## CdIn2SnO6 (R3), +3% uniaxial strain along [1-100], other dimensions held
GGA-PBEsol results
applied uniaxial stress (σ > 0 for tension): 7.385 GPa

## Zn2AcPN4 (I-42m)
r²SCAN results
volume per atom: 12.5 Å³ per atom

## Nb2BaO6 (C2/m)
PET-MAD-S 1.6 (machine-learned potential) results
isotropic shear modulus μ (Hill approximation): 40.12 GPa
isotropic Young's modulus in the Voigt–Reuss–Hill (VRH) scheme: 103.9 GPa
Poisson's ratio (Voigt–Reuss–Hill average): 0.294
longitudinal sound speed in the polycrystalline material: 5.280 km/s
polycrystalline transverse sound velocity: 2.850 km/s
Debye characteristic temperature from elastic data: 378.6 K

## Au2RbK3P2 (Pm)
r2SCAN+SOC results
volume per atom: 28.8 Å³ per atom

## Pd4Nb (I4/m), -1.5% biaxial strain parallel to (001)
PET-OMat-S (machine-learned potential) results
volume per atom: 15.5 Å³ per atom

## PdNb5 (Cmmm), (010) biaxial strain, ε_∥ = +2%, ε_⊥ = 0
PET-OMat-S (machine-learned potential) results
frequency of the lowest Γ-point optical mode (negative values denote imaginary frequencies): 104.5 cm⁻¹

## RbCsGeBrCl3 (Imm2)
HSE results
mean nearest-neighbour distance of Cl: 2.680 angstrom

## HfMg4SiO8 (F-43m)
GGA-PBEsol results
calculated bandgap: 4.26 eV

## AlGa2Ir3 (P4/mmm), +0.75% biaxial strain parallel to (001)
HSE results
frequency of the lowest Γ-point optical mode (negative values denote imaginary frequencies): 71.93 cm⁻¹

## GaIn2Sc3 (P4/mmm)
TM results
average DOS within approximately ±0.4 eV of the Fermi level: 0.809 states/eV per atom

## LiCl3 (R-3m)
r²SCAN results
formation energy: -1.02 eV atom⁻¹

## NiHg (Pm-3m), -2.25% biaxial strain parallel to (001)
HISS results
volume per atom: 14.9 Å³ per atom
expt.: unstrained NiHg (P4/mmm): volume 13.98 Å³/atom (diffraction)